{"compound": "Cs2PdZnBr6", "space_group": "I4/mmm", "method": "PET-MAD-S 1.6 (machine-learned potential)", "atomic volume [Å^3/atom]": 32.5}
{"compound": "tetragonal Ag2Bi2O2SSe", "space_group": "P4mm", "method": "rev-vdW-DF2", "reciprocal of the direction-averaged inverse hole effective mass [m0]": 0.432, "Voigt–Reuss–Hill shear modulus [GPa]": 34.77, "modulus of elasticity (Hill average) [GPa]": 91.26, "single-crystal elastic constant C11 [GPa]": 138.7, "single-crystal elastic constant C12 [GPa]": 76.02}
{"compound": "HfZr3Zn8", "space_group": "P3m1", "method": "PBEsol", "density of states N(E) averaged over approximately EF ± 0.4 eV [states/eV per atom]": 0.944}
{"compound": "tetragonal elemental bromine (Br)", "space_group": "I4/mmm", "experiment": "Br (Cmce): volume 31.89 Å³/atom (5 K, diffraction)", "method": "vdW-DF3-opt1", "atomic volume [Å^3/atom]": 27.8}
{"compound": "CrCoPt6", "space_group": "P4mm", "system": "+1% biaxial strain in the (001) plane", "method": "HSE06", "net spin moment [Bohr magnetons per atom]": 0.00}
{"compound": "Y5CoHg4", "space_group": "P4/mmm", "system": "at 0.5 GPa", "method": "r²SCAN", "net spin moment [Bohr magnetons per atom]": 0.07}
{"compound": "tetragonal barium osmium nitride Ba2OsN2", "space_group": "I4/mmm", "method": "PBEsol", "remark": "doubtful", "formation energy [eV atom⁻¹]": -0.49}
{"compound": "triclinic C10H18Br2N4S2Sn", "space_group": "P-1", "system": "at p = 3 GPa", "method": "vdW-DF2", "calculated direct band gap [eV]": 3.426}
{"compound": "gamma-indium(II) selenide", "space_group": "R3m", "experiment": "smallest direct gap 1.35 eV (rhombohedral)", "method": "CAM-B3LYP", "calculated direct band gap [eV]": 3.334}
{"compound": "double perovskite barium magnesium tungstate", "method": "HSE06", "calculated direct band gap [eV]": 4.423}
{"compound": "monoclinic strontium monoaluminate", "system": "-1.5% equibiaxial strain in (100), other strain components zero", "method": "r²SCAN", "nearest-neighbor distance averaged over all atoms [Å]": 1.852, "distance from oxygen to the closest atom in its first coordination shell [Å]": 1.735, "first-shell O bond distance (max.) [Å]": 1.766}
{"compound": "rhombohedral ordered In0.4Al0.6As0.2Sb0.8", "space_group": "R3m", "method": "PET-OMat-S (machine-learned potential)", "single-crystal elastic constant C44 [GPa]": 21.16, "Voigt-Reuss-Hill Poisson ratio ν_VRH": 0.277, "empirical Vickers hardness estimate [GPa]": 3.587, "longitudinal sound speed in the polycrystalline material [km s⁻¹]": 4.076, "transverse elastic wave velocity in the polycrystal [km s⁻¹]": 2.264, "θD from the mean sound velocity [K]": 238.3}